Computed values

Compound  Symmetry  System  Theory  Remark  Result  measured
orthorhombic AlIn6BN2P6  Imm2, orthorhombic  -  AM05  doubtful: it includes the strain energy of another functional's geometry  ΔH_mix relative to In3AlNP3 (Amm2) and In3BNP3 (Amm2) 2.388 meV/atom  -
α-MoCl3  C2/m  sheet, 1 layer  rev-vdW-DF2  -  maximum spin magnetic moment on a single atom 0.796 Bohr magnetons  -
tetragonal rutile VO2  -  (1 0 0) surface, 4.5 Å slab  PBEsol  -  E_vac − EF 5.4 eV  VO2 (P21/c): work function = 4.81 eV
monoclinic ordered Hf0.5Zr0.5S2  P2/m, monoclinic  -  optB88-vdW  -  average volume per atom 22 Å3/atom  -
rhombohedral TaNaN2  R-3m, rhombohedral  (11-20) surface, 6.2 Å slab  HSE06@PBE  -  calculated lowest direct bandgap 2.673 eV  -
LuCu5  F-43m  neutral Lu vacancy, 24-atom cell  r2SCAN  -  DOS within ~0.4 eV of EF 0.435 states/eV per atom  -
rhombohedral SnTiMn2O6  R3, rhombohedral  In substitutional on Ti, sublattice concentration 1/4  PBE  -  a-axis lattice constant 5.311 angstrom; unit-cell parameter c 14.44 angstrom; mean distance between the dopant and its 6 nearest neighbours 2.202 angstrom; per-atom volume change ΔV/V0 0.811 %  -
hexagonal Ti  P6/mmm, hexagonal  (10-10) surface, 12.9 Å slab  PET-OMat-S (machine-learned potential)  -  surface formation energy 2.0 J m⁻²  Ti (P63/mmc): mean surface energy = 1.7 J/m²
orthorhombic Si2CGe  Pmn2_1, orthorhombic  (1 0 0) surface, 10.2 Å slab  LDA  -  VBM depth below vacuum 5.0 eV  -
trigonal NbSi2C3  P3m1, trigonal  neutral Si vacancy (site 2 of 2), 24-atom simulation cell, with respect to the elemental phases  PBE  doubtful: it includes the strain energy of another functional's geometry  E_f 4.8 eV  -
monoclinic ordered Hf0.8Zr0.2C  C2/m, monoclinic  -  PBE  -  calculated band gap Eg 0.0 eV  -
tetragonal CsAuCl3  I4/mmm  Pt substituting for Au (4-fold site), 1 in 6  PBE  doubtful: the moment doesn't fit the electron count, so bands are partly filled on this k-mesh  net spin magnetic moment per cell 0.742 Bohr magnetons; maximum spin magnetic moment on a single atom 0.325 Bohr magnetons  -
hexagonal SnCdZr4C2  P-6m2, hexagonal  Pb substitutional on Sn, sublattice concentration 1/4  PBEsol  doubtful: it includes the strain energy of another functional's geometry  ΔE_sub 0.5 eV  -
ordered GeS0.5Se1.5  -  neutral Se vacancy (site 1 of 3) in a sheet, 36-atom supercell  PBEsol  doubtful  E_vac − EF 5.2 eV  -
Pt2GeSi  -  (100) film, about 7 Å thick ({110} on the underlying tetragonal axes), with Sn for the outermost Ge  PBEsol  -  E_vac − EF 4.4 eV  -
orthorhombic MoW2Si6  Fmmm, orthorhombic  -  PBEsol  -  a-axis lattice constant 4.526 angstrom; cell length b 7.820 angstrom; unit-cell parameter c 13.58 angstrom  -
tetragonal ordered AlP0.8As0.2  I-4, tetragonal  (1 0 0) surface, 13.2 Å slab  PBE  -  conduction band minimum below the vacuum level 4.6 eV  -
monoclinic ordered Sb2S1.5Te1.5  Cm, monoclinic  -  vdW-DF-C09  doubtful: it includes the strain energy of another functional's geometry  formation energy -0.3 eV/atom  -
InAlPAs  P3m1  -  PBE+D3  -  calculated lowest direct bandgap 0.854 eV  -
EuGe2-type CaSi2  P-3m1, trigonal  (11-20) surface, 11.6 Å slab  PBE+D4  doubtful: it includes the strain energy of another functional's geometry  surface formation energy 0.9 J m⁻²  -
D019 SnMg3  -  -  PBEsol  without LO-TO splitting  highest Γ-point phonon frequency 253 cm^-1  -
wurtzite AlAs  -  (11-20) surface, 12.1 Å slab  MS2  -  calculated band gap Eg 1.9 eV  bulk AlAs (F-43m): band gap = 2.16 eV
trigonal Sn2AuPd3  P-3m1, trigonal  neutral Pd vacancy (14-fold site), 36-atom supercell  PBEsol  -  avg. 1NN radial relaxation around the defect (+ outward, − inward) -0.037 angstrom; maximum host-atom displacement Δr_max 0.161 angstrom  -
lonsdaleite Si  -  (0001) surface, H-terminated 9.5 Å slab  WC  -  VBM depth below vacuum 4.6 eV  -
hexagonal Ru3Mo  P6_3/mmc, hexagonal  (0001) surface, 6.4 Å slab  PBEsol  doubtful: it includes the strain energy of another functional's geometry  surface formation energy 2.9 J m⁻²  -
rhombohedral ScNaSTe  R3m, rhombohedral  -  MS2  -  harmonic average of the effective mass of holes over crystal directions 0.371 m_e  -
stishovite (SiO2)  P4_2/mnm, tetragonal  (0 0 1) surface, 8.1 Å slab  HSE06@PBE  -  calculated band gap Eg 4.6 eV  bulk SiO2 (P42/mnm): optical gap = 8.75 eV (single crystal, 290 K, optical absorption threshold)
monoclinic Sn3HfO8  P2/m, monoclinic  -  HSE06@PBE  -  calculated max. energy gap near EF 3.045 eV; calculated E_LUMO − E_HOMO 3.045 eV  -
tetragonal ZrO2  -  Hf substitutional on Zr, sublattice concentration 1/8  LDA  -  calculated max. energy gap near EF 3.929 eV; calculated E_LUMO − E_HOMO 3.929 eV  undoped ZrO2 (tetragonal, P42/nmc): band gap = 5.8 eV
In2SeS  P3m1  sheet, 1 layer  PET-OMAD-S+D3(BJ) (machine-learned potential)  -  formation energy -0.4 eV/atom  -
tetragonal ordered Hf0.5Ti0.5O2  I4_1md, tetragonal  (1 1 0) surface, 7.1 Å slab  PBE  -  VBM depth below vacuum 7.6 eV  -
monoclinic AlGa2As2Sb  Cm, monoclinic  -  LDA  doubtful: the gap is so narrow that the bands may be inverted  CBM effective mass 0.02 m_e  -